CuS [P42/mmc], -3% uniaxial strain along [110] by r2SCAN+D4 -> average DOS within approximately ±0.2 eV of the Fermi level 0.383 states/eV per atom, average Fermi velocity 6.330 10⁵ m/s, E(ε) − E(0) -0.146 meV atom⁻¹, longitudinal stress in uniaxial tension (+) or compression (−) 0.068 GPa
Pt2Ni2GeSi3 [Pm], +1.6% biaxial strain in the (001) plane, other dimensions held by SevenNet-0 (machine-learned potential) -> E(ε) − E(0) 7.374 meV atom⁻¹, ⟨σ∥⟩ (tension positive) 4.993 GPa
trigonal VWSe2Te2 [P3m1] by rev-vdW-DF2 -> density ρ 7.866 g/cm³, mean nearest-neighbour (NN) spacing 2.587 Å, unit-cell parameter a 3.432 Å, lattice parameter c 13.41 Å, mean bond length between the V site and its 6 nearest neighbours 2.594 Å
cubic K4SnS4 [P-43m] by PBEsol -> computed VBM–CBM gap 1.90 eV
MnFe5Se6 [P-3m1], +2.4% biaxial strain in the (0001) plane by PBE -> average DOS within approximately ±0.4 eV of the Fermi level 1.022 states/eV per atom, DOS spin polarization near EF -18.89 %, maximum local spin moment 3.183 Bohr magnetons
trigonal Li3Ta2NbO9 [P-3m1] by SevenNet-l3i5 (machine-learned potential) (remark: without LO-TO splitting) -> highest optical phonon frequency at Γ 959 cm⁻¹
hexagonal TiNbAlC [P-6m2], +0.5% biaxial strain in the (0001) plane by PET-MAD-S 1.6 (machine-learned potential) -> E(ε) − E(0) 0.634 meV atom⁻¹, ⟨σ∥⟩ (tension positive) 1.445 GPa
tetragonal ZrTaCu2 [P4mm], +2% biaxial strain in the (001) plane by PBEsol -> average volume per atom 15.8 A^3/atom
rhombohedral sodium metaniobate (NaNbO3) [R3m], +0.75% biaxial strain in the (0001) plane by SevenNet-0 (machine-learned potential) -> average volume per atom 13.2 A^3/atom; vs expt.: unstrained NaNbO3 (Pbcm): volume = 11.88 Å³/atom (diffraction)
tetragonal Fe3Co3Zn2C2 [P4mm], -1% biaxial strain in the (001) plane by PBEsol -> average volume per atom 10.0 A^3/atom
trigonal ordered Sc0.5Al0.5N [P3m1] by GW (G₀W₀@PBE) -> computed VBM–CBM gap 3.94 eV
trigonal CaGaSiH [P3m1] by PBE -> computed smallest valence-to-conduction band gap at the same k-point 1.320 eV
rhombohedral Cs2TeCl3I3 [R3m] by PBEsol -> orientationally averaged effective hole mass (harmonic average) 1.528 m0
hexagonal Pb2Hf2P3Cl3 [P-6m2] by r2SCAN+SOC -> average volume per atom 23.1 A^3/atom
tetragonal CsHgBr3 [I4/mcm], at 0.5 GPa by PET-OMat-S (machine-learned potential) -> average volume per atom 35.8 A^3/atom; vs expt.: CsHgBr3 (P32) at ambient pressure: volume = 37.04 Å³/atom (296 K, diffraction)
SnSi5 [I-4m2], -3.6% uniaxial strain along [100], other dimensions held by PBEsol -> mean nearest-neighbour (NN) spacing 2.370 Å, shortest bond length from Sn to its first coordination sphere 2.517 Å, largest Sn–ligand distance in the first coordination shell 2.524 Å